DFT results

MgYCuGa (F-43m)
functional: PET-MAD-S 1.6 (machine-learned potential)
volume: 19.2 Å^3/atom

YRu2GeSi (I4mm)
functional: PBEsol+DMFT
largest persistent d-electron local moment in the paramagnet: 0.051 μB
max. instantaneous d moment: 1.436 μB
quasiparticle mass renormalization: 1.086

RbZn2AlS4 (I-42m)
functional: TM
remark: doubtful: it includes the strain energy of another functional's geometry
formation energy from the elements: -0.88 eV per atom

TiSe2 (titanium diselenide) (P21/m)
functional: HISS
remark: doubtful
calculated bandgap energy: 0.77 eV
measured: TiSe2 (1T, normal state (1x1x1), P-3m1): band gap 0.08 eV (300 K, ARPES)

Li2SrI4 (C2/m), fixed Li2CaI4 cell
functional: GGA-PBEsol
lowest zone-center optical phonon frequency (negative if imaginary): 20.66 cm^-1

Mn3Pb (Fm-3m)
functional: HSE
remark: not the ground state
formation energy from the elements: 0.30 eV per atom

TaIrRhIn (I-4m2)
functional: GGA-PBEsol
remark: without LO-TO splitting
ω_max(Γ): 199 cm^-1

ZnTiN2 (zinc titanium nitride) (I-42d), under +2.25% shear between [001] and [100]
functional: DD-PBE0
calculated bandgap energy: 2.62 eV